DFT results

| Crystal | Symmetry | Case | Method | Remark | Result | measured |
|---|---|---|---|---|---|---|
| CaZrN2 | R-3m, rhombohedral | at a pressure of 3 GPa | PET-OMat-S (machine-learned potential) | - | direction-averaged lattice contribution to the thermal conductivity at 300 K 12.21 W m⁻¹ K⁻¹; phonon thermal conductivity perpendicular to the c-axis at 300 K 13.86 W m⁻¹ K⁻¹; c-axis phonon thermal conductivity κ_ph at T = 300 K 8.894 W m⁻¹ K⁻¹; orientation-averaged phonon thermal conductivity at 300 K for isotopically pure material 12.53 W m⁻¹ K⁻¹ | - |
| ZrGe2C3 | Imm2, orthorhombic | cell parameters taken from ZrSi2C3 | PBE0-1/3 | - | calculated minimum direct energy gap 2.560 eV | - |
| MnAl | Pm-3m | +1.6% biaxial strain in the (110) plane | r2SCAN+SOC | - | density of states within about 0.2 eV of the Fermi energy 0.520 states/eV per atom; largest local spin magnetic moment μ_spin 3.404 μB; maximum on-site orbital magnetic moment (absolute value) 0.011 μB | unstrained MnAl (τ, P4/mmm): ordered moment = 1.94 μB (for Mn) |
| Sn2Mg2S3Se | Pmm2, orthorhombic | - | hybrid DFT (HSE06) | - | calculated bandgap energy 0.8 eV | - |
| Mg2CaBN3 | P63/mmc | - | rSCAN | doubtful: the gap is so narrow that the bands may be crossed or inverted | calculated bandgap energy 0.0 eV | - |
| BaSrBiTaO6 | Cm | - | GW (G0W0@HSE06) | - | calculated bandgap energy 3.8 eV | - |
| CsCl-type VRu | - | - | PBEsol+DMFT | - | largest long-lived d-shell local moment in the paramagnetic state 0.430 μB; maximum equal-time d-shell moment 1.877 μB; quasiparticle mass enhancement factor m*/m_b 1.365 | - |
| BaTa2O6 | P-31m | +1.6% biaxial strain in the (0001) plane | DFT (r2SCAN) | - | lattice parameter a 5.447 Å; unit-cell parameter c 5.578 Å; calculated density 6.896 g/cc; mean nearest-neighbour distance 2.085 Å; d_min(Ta–first shell) 2.003 Å; maximum first-shell bond length around tantalum 2.003 Å | unstrained BaTa2O6 (hexagonal, P6/mmm): density = 7.65 g/cm³ (experimental density) |
| alpha-Ga4GeO8 | - | - | DFT (r2SCAN) | - | average electronic part of the relative permittivity 3.620; directionally averaged long-wavelength refractive index 1.903 | - |
| AuCu5Sn2 | I4/mmm, tetragonal | - | MACE-MPA-0 (machine-learned potential) | - | bulk modulus 110 GPa | - |
| HfZrMoIr | F-43m | - | hybrid DFT (HSE06) | - | lowest zone-center optical phonon frequency (negative if imaginary) 141.0 cm-1 | - |
| CaZnOSe | P63mc | - | DD-PBE0+SOC | - | calculated bandgap energy 3.4 eV | - |
| ZrNb2CN2 | I4/mmm | - | DFT (PBEsol) | without LO-TO splitting | highest Γ-point phonon frequency 668 cm-1 | - |
| Ca2AlN4 | I4/mmm | - | DFT (r2SCAN) | - | cell volume per atom 12 Å3/atom | - |
| Mg3CdSTe3 | R3m, rhombohedral | - | DFT (PBEsol) | - | second-order elastic constant C13 28.10 GPa; second-order elastic constant C33 61.32 GPa; second-order elastic constant C44 11.61 GPa; ν (Hill average) 0.355; v_L (polycrystal) 3.793 km/s; transverse acoustic velocity v_T in polycrystalline form 1.798 km/s | - |
| RuB2 | Pmmn | -0.5% biaxial strain in the (100) plane | hybrid DFT (HSE06) | - | cell volume per atom 9 Å3/atom | unstrained RuB2 (Pmmn): volume = 8.97 Å³/atom (diffraction) |